First-principles data

When WIrO4 (space group Pmmm) (ε_[100] = -0.5%, uniaxial) is calculated with MACE-MPA-0 (machine-learned potential) (remark: doubtful: it relaxed to a cell whose proportions differ from the given one's by over 8%), the energy relative to the unstrained cell is 0.268 meV/atom and the uniaxial stress, positive in tension is -1.451 GPa. When Pt5SSe5Te4 (space group P3m1) (-1% biaxial strain in the (0001) plane) is calculated with PBE+D3(BJ), the lattice constant a is 3.838 Å, the lattice constant c is 24.70 Å, the density is 10.08 g/cm³, the mean distance to the nearest neighbour is 2.571 Å, the shortest distance from Pt to its first shell of neighbours is 2.501 Å and the longest distance from Pt to its first shell of neighbours is 2.636 Å. When B2 NbRu (space group Pm-3m) is calculated with DFT-PBEsol, the volume is 15.4 Å³/atom. In the lab, it shows a volume of 16.14 Å³/atom (diffraction). When TiTaNb2Co4 (space group Amm2) is calculated with DFT-PBEsol, the volume is 13.4 Å³/atom.